DFT results

[PET-MAD-S 1.6 (machine-learned potential)] ordered InSb0.8As0.2 (Imm2, #44): wavenumber of the lowest-lying optical phonon at the Brillouin zone centre (negative if imaginary) = 37.47 cm^-1
[DFT (PBEsol)] Ti5Mo2C3N4 (Imm2, #44), -1.5% biaxial strain in the (100) plane: average volume per atom = 9.5 Å³ per atom
[Stillinger-Weber (force field)] MoS2, sheet: average two-dimensional elastic modulus E2D = 97.65 N/m
[DFT (PBEsol)] ordered In0.5Al0.5N (P3m1, #156), -1.5% uniaxial strain along [0001] (remark: without LO-TO splitting): highest optical phonon frequency at Γ = 718 cm^-1
[EAM (force field)] TiW (Pm-3m, #221): average volume per atom = 16.6 Å³ per atom
[DFT (PBEsol)] Ti12In2TlSn (P-6m2): electronic DOS in a window of about ±0.4 eV centered on the Fermi energy = 1.201 states/eV per atom
[DFT (PBEsol)] barium iron tantalate (Ba2FeTaO6) (Fm-3m, #225): largest local spin magnetic moment μ_spin = 3.984 Bohr magnetons
[DFT (PBE)] germanium-IV: average volume per atom = 22.0 Å³ per atom; vs experimental value: Ge (Fd-3m): volume 22.63 Å³/atom (diffraction)
[PET-OMat-S (machine-learned potential)] PbCdSe2 (P3m1, #156) (remark: without LO-TO splitting): highest optical phonon frequency at Γ = 164 cm^-1
[DFT (PBE)] ordered Ta0.25Nb0.75As0.5P0.5 (Pmm2, #25), -3.6% biaxial strain in the (001) plane (remark: doubtful): electronic DOS in a window of about ±0.2 eV centered on the Fermi energy = 0.178 states/eV per atom
[PET-MAD-S 1.6 (machine-learned potential)] Ta2NbW2C5 (R-3m, #166): Hill shear modulus = 142.8 GPa, Hill-averaged Young's modulus = 365.9 GPa, second-order elastic constant C11 = 460.8 GPa, second-order elastic constant C12 = 168.0 GPa, second-order elastic constant C13 = 210.4 GPa, second-order elastic constant C33 = 416.2 GPa
[DFT (PBEsol)] 8H-ZnS (P63mc), started as P63mc (form 1): average volume per atom = 19.2 Å³ per atom; vs experimental value: volume 19.71 Å³/atom (8-layer polytype, diffraction)
[DFT (PBEsol)] CoAu2Cu (C2/m, #12), +2.25% shear strain between [100] and [010]: magnetic moment = 0.44 μB/atom
[PBE+U] Ba2VCrO5 (Cc, #9): E_f = -2.65 eV per atom
[r2SCAN meta-GGA] ordered Zr0.5Ti0.5PCl, 2D form (remark: doubtful): ionization potential = 6.77 eV
[r2SCAN meta-GGA] 8H-silicon carbide (P6_3mc, #186): theoretical lowest direct bandgap = 3.282 eV; vs experimental value: SiC (3C, F-43m): smallest direct gap 6.0 eV (298 K)
[PET-MAD-S 1.6 (machine-learned potential)] PbSiP2 (P3m1): E_f = -0.01 eV per atom
[PW91] ordered Sn0.5Ge0.25Si0.25 (Pmm2, #25), +1.5% biaxial strain in the (100) plane: electronic DOS in a window of about ±0.2 eV centered on the Fermi energy = 0.082 states/eV per atom
[DFT (PBE)] face-centered cubic gold: average volume per atom = 17.9 Å³ per atom; vs experimental value: volume 16.96 Å³/atom (diffraction)
[MACE-MPA-0 (machine-learned potential)] TaRuPtCo (Pmmm, #47), at 7.5 GPa: average volume per atom = 14.0 Å³ per atom
[HSE06 hybrid DFT] ordered Sn0.125Si0.875 (Pm, #6): theoretical energy gap = 0.48 eV
[DFT (PBE)] GST124 (GeSb2Te4), 2D form, +0.75% biaxial strain in its plane (remark: doubtful): ionization potential = 4.62 eV
[B3LYP] MgGaSe2I (P2/m, #10): theoretical energy gap = 1.56 eV
[WC] Li2Ag (P6/mmm, #191), on the lattice of Li2Pd: electronic DOS in a window of about ±0.2 eV centered on the Fermi energy = 0.330 states/eV per atom, avg. Fermi velocity vF = 7.570 10⁵ m/s
[r2SCAN meta-GGA] Ba2BiTaO6 (Pmm2) (remark: doubtful): hole effective mass mh* harmonically averaged over directions = 1.084 mₑ
[DFT (PBEsol)] vacancy-ordered double perovskite Cs2SnCl6 (Fm-3m), +0.8% uniaxial strain along [001] (remark: doubtful): hole effective mass mh* harmonically averaged over directions = 1.668 mₑ
[DFT (PBEsol)] ScY2InO6 (R3, #146): average volume per atom = 13.1 Å³ per atom
[DFT (PBEsol)] t-hafnium oxide: average ε∞ = 4.989, static refractive index n(0) averaged over directions = 2.233, signed birefringence (nε − nω) = -0.115; vs experimental value: HfO2 (phase not stated): electronic permittivity 4 (from refractive index squared), refractive index 2.122 (at 589 nm)
[DFT (PBEsol)] ordered KTa0.5Nb0.5O3 (Pm, #6), -3% biaxial strain in the (001) plane (remark: doubtful): CBM effective mass = 0.40 mₑ
[MACE-MPA-0 (machine-learned potential)] Ni2HgGe (Fm-3m, #225): wavenumber of the lowest-lying optical phonon at the Brillouin zone centre (negative if imaginary) = 101.8 cm^-1
[DFT-LDA] NaTlSe2 (I-4m2, #119): average volume per atom = 24.0 Å³ per atom
[MACE-MPA-0 (machine-learned potential)] ordered GaAs0.8Sb0.2 (R3m, #160), -2% biaxial strain in the (10-10) plane: average volume per atom = 24.2 Å³ per atom